r2SCAN+SOC run on NbAu2 (Cmcm), (001) surface, 12.0 Å film finished: DOS within ~0.2 eV of EF = 0.514 states/eV per atom
r2SCAN+D3(BJ) run on scandium bismuth oxide (ScBiO3) (No. 62), (100) surface plane, 5.8-Å-thick slab finished: E_surf = 1.09 J/m²
optPBE-vdW run on intermetallic Zr3In (No. 194), neutral zirconium antisite on the indium site (site 1 of 2), zirconium-rich, 32 atoms/cell (remark: doubtful: it includes the strain energy of another functional's geometry) finished: formation enthalpy = 0.41 eV
MS-PBEl run on intermetallic Pd8Cu3 (No. 12), zinc incorporated on the copper sublattice (next to 1 Cu and 11 Pd), sublattice concentration 1/9 finished: DOS within ~0.4 eV of EF = 1.123 states/eV per atom
r2SCAN run on intermetallic IrRhZnAl (No. 216) finished: DOS within ~0.2 eV of EF = 0.240 states/eV per atom, ⟨vF⟩ = 9.530 10⁵ m/s
PBEsol run on fluorite protactinium dioxide finished: atomic volume = 13.1 Å^3/atom; vs measured: volume 14.00 Å³/atom (diffraction)
HSE06 run on calcium copper nickel silicide (Ca4CuNi3Si8) (No. 12) finished: atomic volume = 17.6 Å^3/atom
TASK run on gallium aluminum phosphide (GaAlP2) (No. 12), (100) surface plane, 6.4-Å-thick slab finished: E_vac − E_CBM = 2.54 eV